SrCuFe$_2$O$_5$ in #63 | r2SCAN+U | total magnetic moment per atom 0.00 μB/atom
MnFeO$_2$ in #166 | DFT (r2SCAN) | largest atom-resolved magnetic moment 4.14 Bohr magnetons | net magnetization 0.00 T
YCo$_2$Ru$_2$B$_4$ in #59 | DFT (r2SCAN) | heat of formation -0.44 eV atom⁻¹
MnScO$_3$ in #9 | DFT (r2SCAN) | cell volume per atom 10.8 A^3/atom
Li10Tl2S7 in R3m | r2SCAN+rVV10 | total magnetic moment per atom 0.00 μB/atom
KCuNiO3 in C2/c | DFT (r2SCAN) | cell volume per atom 13.7 A^3/atom
Ba2Al6S11 in P1 | HSEsol | heat of formation -1.50 eV atom⁻¹
V$_3$Tc$_2$F$_{15}$ in #8 | r2SCAN+U | heat of formation -2.79 eV atom⁻¹
Mn$_6$FeOsIr$_2$ in #109 | DFT (r2SCAN) | heat of formation -0.24 eV atom⁻¹
Na$_3$VO$_4$ in #161 | hybrid DFT (HSE06) | calculated band gap E$_g$ 5.43 eV
MnGeP2 in I-42d | DFT (r2SCAN) | heat of formation -0.27 eV atom⁻¹
BaAg$_2$SnTe$_4$ in #23 | HSEsol | heat of formation -0.65 eV atom⁻¹
MgFeF$_6$ in #5 | r2SCAN+U | mass per unit volume 3.06 g/cm³ | energy above the convex hull of competing phases 95 meV atom⁻¹
CaMgTe2 in P4/nmm | r2SCAN with spin-orbit coupling | r²SCAN band gap including spin–orbit coupling 1.04 eV
Li2CaGe in Pnma | hybrid DFT (HSE06) | heat of formation -0.48 eV atom⁻¹
UTcC$_2$ in #62 | DFT (r2SCAN) | cell volume per atom 12.3 A^3/atom
RbK3Ni2C4 in No. 164 | r2SCAN+rVV10 | cell volume per atom 22.5 A^3/atom
Cs3Cu6O8 in P2/m | DFT (r2SCAN) | largest atom-resolved magnetic moment 0.58 Bohr magnetons | net magnetization 0.00 T | FM stabilisation energy against the most favourable competing order -3 meV per magnetic atom
Mn4Fe2Si2B in Amm2 | DFT (r2SCAN) | cell volume per atom 11.6 A^3/atom
Zr$_2$V$_3$Fe in #166 | DFT-PBE | mass per unit volume 6.80 g/cm³ | energy above the convex hull of competing phases -22 meV atom⁻¹ | cohesive energy 5.72 eV atom⁻¹ | electronic DOS g(E$_F$) 1.06 per eV per atom
Sr$_4$OI$_6$ in #186 | GLLB-SC | calculated GLLB-SC band gap 6.36 eV
Cs$_3$Ag$_3$C$_{16}$Cl$_6$ in #7, without spin polarization | r2SCAN+rVV10 | heat of formation -0.60 eV atom⁻¹
KNaAl$_2$S$_4$ in #82 | HSEsol | calculated band gap E$_g$ 4.54 eV
SrMgC$_4$ in #134 | DFT (r2SCAN) | heat of formation 0.14 eV atom⁻¹
FeN$_2$ in #58 | DFT (r2SCAN) | heat of formation 0.16 eV atom⁻¹
AgCa$_2$SbSe$_4$ in #65 | r2SCAN+rVV10 | heat of formation -1.26 eV atom⁻¹
BaFeO$_3$ in #140 | r2SCAN+U | cell volume per atom 12.5 A^3/atom; vs measured: BaFeO3 (R3m): volume = 13.08 Å³/atom (293 K, diffraction)
H$_2$·H$_2$O in #92 | G0W0@r2SCAN, before the exciton | calculated E$_g$ (G0W0, no excitonic correction) 11.96 eV
TaVSi in #139 | DFT (r2SCAN) | mass per unit volume 9.89 g/cm³ | cohesive energy 6.38 eV atom⁻¹ | electronic DOS g(E$_F$) 0.56 per eV per atom
γ-PdCl$_2$ | optB86b-vdW | mass per unit volume 4.47 g/cm³ | energy above the convex hull of competing phases -91 meV atom⁻¹; vs measured: PdCl2 (rhombic, Pnnm): density = 4 g/cm³
CuFeSeS in #33 | DFT (r2SCAN) | largest atom-resolved magnetic moment 3.36 Bohr magnetons | net magnetization 0.00 T | FM stabilisation energy against the most favourable competing order -388 meV per magnetic atom
BaZn$_2$P$_2$ in #139 | hybrid DFT (HSE06) | calculated minimum direct band gap 1.00 eV